PbCrO4 (lead chromate) (P21/c) / BEEF-vdW / C33: 44.8 GPa / C44: 21.2 GPa / C66: 15.6 GPa
rock-salt lithium fluoride / optB88-vdW / C33: 127 GPa / C44: 63.5 GPa / C66: 63.5 GPa; vs experimental value: C44 63.64 GPa (NaCl type, single crystal, 298 K)
ZnSO4·7H2O (P212121) / BLYP / C33: 29.3 GPa / C44: 10.2 GPa / C66: 16.2 GPa
MAX-phase V2GeC / HSE06+D3 / C33: 393 GPa / C44: 222 GPa / C66: 102 GPa
pyrite-type platinum diarsenide / LAK / C33: 300 GPa / C44: 74.6 GPa / C66: 74.6 GPa
L12 ZrRh3 (Pm-3m) / vdW-DF3-opt2 / C33: 339 GPa / C44: 152 GPa / C66: 152 GPa
NaCl-type hafnium carbide / optB88-vdW / C33: 519 GPa / C44: 171 GPa / C66: 171 GPa; vs experimental value: C44 180 GPa
Pd (Fm-3m) / LAK / C33: 162 GPa / C44: 51.7 GPa / C66: 51.7 GPa; vs experimental value: C44 72 GPa (cubic, single crystal, 298 K, adiabatic)
chalcopyrite-type zinc silicon phosphide / r2SCANh / C33: 150 GPa / C44: 78.3 GPa / C66: 75.8 GPa
NdPO4 (neodymium phosphate) (P21/c) / rVV10 / C33: 198 GPa / C44: 54.4 GPa / C66: 50.1 GPa
2H-aluminum nitride / LAK / C33: 398 GPa / C44: 128 GPa / C66: 142 GPa; vs experimental value: C33 389 GPa, C44 124.6 GPa (single crystal, 300 K), C66 131 GPa (single crystal, ultrasonic pulse-echo)
orthorhombic gadolinium aluminate / revPBE / C33: 338 GPa / C44: 124 GPa / C66: 140 GPa
zinc-blende indium arsenide / LDA / C33: 84.3 GPa / C44: 37.9 GPa / C66: 37.9 GPa; vs experimental value: C44 39.6 GPa (single crystal, 300 K)
Ca2MgSi2O7 (dicalcium magnesium disilicate) (P-421m) / revPBE / C33: 130 GPa / C44: 14.5 GPa / C66: 57.3 GPa; vs experimental value: C33 151 GPa (295 K, piezoelectric resonance), C44 30 GPa (295 K, piezoelectric resonance), C66 54 GPa (295 K, piezoelectric resonance)
rutile tin dioxide (P42/mnm) / PBE+D3 / C33: 387 GPa / C44: 87.4 GPa / C66: 188 GPa; vs experimental value: C33 449.6 GPa (cassiterite (rutile structure), 298 K), C44 103.1 GPa (cassiterite (rutile structure), 298 K), C66 207.4 GPa (single crystal)
scheelite hafnium germanate / HSEsol / C33: 372 GPa / C44: 91.2 GPa / C66: 117 GPa
grossular garnet Ca3Al2Si3O12 / PBEsol / C33: 307 GPa / C44: 96.9 GPa / C66: 96.9 GPa; vs experimental value: C44 105 GPa (295 K, Brillouin scattering)
cesium-I / r2SCAN / C33: 2.2 GPa / C44: 1.2 GPa / C66: 1.2 GPa; vs experimental value: C44 1.44 GPa (bcc, single crystal, 280 K)
rock-salt calcium telluride (Fm-3m) / B3LYP / C33: 76.7 GPa / C44: 20.8 GPa / C66: 20.8 GPa
alpha-boron suboxide / r2SCANh / C33: 490 GPa / C44: 191 GPa / C66: 250 GPa
pyrite iron disulfide (Pa-3) / HSEsol / C33: 422 GPa / C44: 130 GPa / C66: 130 GPa; vs experimental value: C44 109.4 GPa (pyrite, single crystal, 298 K)
Ti2InC MAX phase / PBE / C33: 242 GPa / C44: 84.7 GPa / C66: 109 GPa
spinel tin nitride (Fd-3m) / r2SCAN+rVV10 / C33: 287 GPa / C44: 142 GPa / C66: 142 GPa
zinc-blende gallium arsenide (F-43m) / optB86b-vdW / C33: 103 GPa / C44: 53.3 GPa / C66: 53.3 GPa; vs experimental value: C44 59.4 GPa (zinc blende, 300 K)
chalcopyrite copper gallium sulfide (I-42d) / HSE06+D3 / C33: 122 GPa / C44: 52.9 GPa / C66: 53.3 GPa
wurtzite copper hydride / r2SCAN+D4 / C33: 169 GPa / C44: 37.4 GPa / C66: 36.3 GPa
GdB6 (gadolinium hexaboride) (Pm-3m) / vdW-DF-cx / C33: 465 GPa / C44: 48.8 GPa / C66: 48.8 GPa; vs experimental value: C44 42 GPa (single crystal, 200 K, ultrasonic)
chalcopyrite-type zinc germanium phosphide / PBE0 / C33: 135 GPa / C44: 69.7 GPa / C66: 67.9 GPa
zinc-blende copper(I) iodide / vdW-DF-cx / C33: 56.9 GPa / C44: 21.3 GPa / C66: 21.3 GPa; vs experimental value: C44 18.2 GPa (sphalerite)
half-Heusler LaPdBi / rev-vdW-DF2 / C33: 131 GPa / C44: 28.5 GPa / C66: 28.5 GPa
orthorhombic zinc monoantimonide / revPBE+D3 / C33: 101 GPa / C44: 17.3 GPa / C66: 34.2 GPa
skutterudite rhodium triarsenide / revPBE+D3 / C33: 248 GPa / C44: 74.1 GPa / C66: 74.1 GPa